HSE03 run on CuSbSe (space group Pmn21), (100) surface, 3.8 Å film (remark: doubtful: this k-mesh is coarse for a metal) finished: valence band maximum below the vacuum level = 4.91 eV
GGA-PBEsol run on fluorite-type PtAl2 (space group Fm-3m), Mo substituting for Pt, 1 in 16 finished: substitutional energy = 4.35 eV
rev-vdW-DF2 run on Zr4N4At3I (space group Fmm2, #42) finished: cell volume per atom = 25.1 Å³/atom
HSE run on Y3ScIn4 (110) (space group P4/mmm, #123), 7.7 Å thick layer finished: WF = 3.79 eV
HSE06+D3 run on SbSeCl (space group R-3m, #166) finished: calculated band gap = 1.40 eV
HSE run on Fe2Ir (100) (space group C2/m, #12), 12.5 Å thick layer finished: N(E) within ~0.2 eV of EF = 0.400 states/eV per atom, near-EF spin polarization = -30.18 %, maximum spin magnetic moment on a single atom = 3.338 μ_B
MS0 run on MoP (space group P-6m2, #187) finished: N(E) within ~0.4 eV of EF = 0.378 states/eV per atom
MACE-MPA-0 (machine-learned potential) run on Mn3Co2Ge3 (space group P63/mcm, #193) finished: bulk modulus = 116 GPa
HSE run on Co3Cu2 (space group Cm, #8), neutral Co-site vacancy (site 6 of 6), 30-atom host supercell (remark: doubtful: the run may have ended in a false, metastable or unconverged electronic or spin state) finished: N(E) within ~0.4 eV of EF = 0.273 states/eV per atom, near-EF spin polarization = -24.09 %, total magnetization of the cell = 33.09 μ_B, maximum spin magnetic moment on a single atom = 2.153 μ_B
optB88-vdW run on beta-Lu2Si2O7, Re dopant on a Si site, site fraction 1/6 finished: calculated widest band gap in the vicinity of the Fermi level = 2.900 eV, calculated E_LUMO − E_HOMO = 0.378 eV [measured: undoped Lu2Si2O7 (C2/m): optical gap 7.15 eV (10 K, exciton peak in synchrotron VUV luminescence excitation)]
GAM run on Ti3Ag3S8 (space group R-3m), neutral Ti-on-Ag antisite (4-fold site), 28-atom cell, from the pure elements (remark: doubtful: it includes the strain energy of another functional's geometry) finished: defect formation energy = -2.31 eV
PET-MAD-S 1.6 (machine-learned potential) run on ordered MgZn0.5Cd0.5LaIn (space group P-4m2, #115) finished: cell volume per atom = 24.8 Å³/atom
HSE run on NiPtBi2O8 (space group P2/m, #10), Sb dopant on a Bi site, site fraction 1/4 finished: N(E) within ~0.4 eV of EF = 0.008 states/eV per atom, total magnetization of the cell = 4 μ_B, maximum spin magnetic moment on a single atom = 1.729 μ_B
vdW-DF3-opt1 run on ordered Al0.125In0.875 (space group P-6m2, #187) (remark: doubtful: it includes the strain energy of another functional's geometry) finished: formation energy per atom = 0.07 eV per atom
HSE run on GaBAs2 (11-20) (space group P3m1, #156), 7.3 Å thick layer finished: valence band maximum below the vacuum level = 5.33 eV
v2-sregTM run on Zr2PdGa (space group P4/mmm, #123) finished: N(E) within ~0.2 eV of EF = 0.706 states/eV per atom